Calculated properties

DFT-PBEsol predicts that AuPd2Sn in P4/mmm has a volume of 16.4 Å³ per atom. DFT-PBEsol predicts that InZnPtBa in No. 8 has a volume of 25.8 Å³ per atom. DFT-r2SCAN gives Pb2RuCaO6 in No. 148 a volume of 13.8 Å³ per atom. WC predicts that Sn2CdPb3Se6 in No. 38 has a volume of 27.1 Å³ per atom. Experiment gives VScO4 (I41/amd) at ambient pressure a volume of 11.79 Å³/atom (296 K, diffraction). HISS gives zircon VScO4 (P = 2 GPa) a volume of 11.4 Å³ per atom. DFT-PBEsol gives ZnPdCa4 in No. 123 a volume of 28.0 Å³ per atom. MACE-MPA-0 (machine-learned potential) gives InScYN3 in No. 10 a volume of 13.2 Å³ per atom. r2SCAN+D3(BJ)-ATM gives CuRuMo2 in No. 99 a volume of 14.1 Å³ per atom. DFT-r2SCAN predicts that Ru2TbB2 in No. 139 has a volume of 14.8 Å³ per atom. HSE06+D3(BJ) gives ordered GeS0.5Se1.5 in No. 8 (-1.2% biaxial strain parallel to (001)) a volume of 26.3 Å³ per atom. DFT-HSE06 gives Hf2VMo2 in R-3m (+2.4% uniaxial strain along [11-20]) a volume of 17.4 Å³ per atom. r2SCAN+SOC predicts that SnInPdMg in No. 156 has a volume of 22.9 Å³ per atom. DFT-HSE06 gives TaNb3Ni4Ga4 in P-43m a volume of 15.4 Å³ per atom. r2SCAN+SOC gives Pb5SSe2Te2 in No. 107 a volume of 31.6 Å³ per atom. DFT-r2SCAN predicts that KCs2BP2 in I4/mmm has a volume of 39.4 Å³ per atom. MACE-MPA-0 (machine-learned potential) predicts that VCdMgO4 in No. 8 has a volume of 13.0 Å³ per atom. r2SCAN+SOC predicts that HfNb5N6 in P-6m2 has a volume of 10.8 Å³ per atom. DFT-PBEsol gives AlGa3Ca in No. 107 a volume of 19.9 Å³ per atom. DFT-r2SCAN gives Zn2YGe in No. 123 (+2.4% biaxial strain parallel to (001)) a volume of 19.3 Å³ per atom. Experiment gives Zr2Pd (I4/mmm) a volume of 19.87 Å³/atom (diffraction). DFT-HSE06 predicts that Zr2Pd in No. 140 has a volume of 20.1 Å³ per atom. PET-OMAD-S (machine-learned potential) predicts that GaRuSr2 in No. 160 (P = 3 GPa) has a volume of 28.5 Å³ per atom. vdW-DF gives ZnAu2Sr2Si5 in No. 38 a volume of 21.5 Å³ per atom. DFT-HSE06 predicts that ZnCdMg2Se4 in No. 38 has a volume of 26.1 Å³ per atom. DFT-PBEsol predicts that GaNiPdTi in No. 216 has a volume of 13.6 Å³ per atom. BLYP predicts that NaTl-type AlLi has a volume of 16.6 Å³ per atom. In the lab, unstrained SrO (Fm-3m) shows a volume of 17.18 Å³/atom (diffraction). rev-vdW-DF2 predicts that rock-salt SrO in Fm-3m (-2.4% uniaxial strain along [111]) has a volume of 17.3 Å³ per atom. DFT-HSE06 gives pyrite-type PtN2 a volume of 9.1 Å³ per atom. HISS predicts that TaO2F in No. 74 has a volume of 15.0 Å³ per atom. In experiments on MnGeO3 (Pbca), the volume is 12.07 Å³/atom (diffraction). rVV10 predicts that MnGeO3 in Pmma (remark: not the ground state) has a volume of 12.6 Å³ per atom. DFT-PBEsol gives ordered LiBr0.2I0.8 in No. 139 a volume of 24.7 Å³ per atom. AM05 predicts that LaYIn2Sc4Te4 in I4mm has a volume of 26.2 Å³ per atom. DFT-r2SCAN gives GaB2P2Sb in No. 156 a volume of 16.6 Å³ per atom.